α-vanadium(V) oxide | r2SCAN (remark: doubtful) | lattice constant c: 4.373 Å | shortest distance from V to its first shell of neighbours: 1.573 Å [measured: a = 3.571, b = 11.544, c = 4.383 Å (diffraction, on the paper's own axes)]
MgBeGe2P4 in No. 82, (110) in-plane biaxial strain of +1% | HSE06 | lattice constant c: 10.81 Å | density: 3.150 g/cm³ | mean distance to the nearest neighbour: 2.286 Å | shortest distance from P to its first shell of neighbours: 2.216 Å | longest distance from P to its first shell of neighbours: 2.488 Å | strain normal to the (110) plane: -0.579 %